DFT results

elpasolite Cs2NaInF6 was studied in DFT (r2SCAN), where its calculated smallest direct gap equals 6.510 eV.
Within DFT-PBE, V2O5 (vanadium oxide) (space group C2/c) (on the lattice of Nb2O5) is found to have a calculated smallest direct gap of 2.214 eV. In experiments on unstrained V2O5 (Pmmn), the smallest direct gap is 2.3 eV (powder, diffuse reflectance).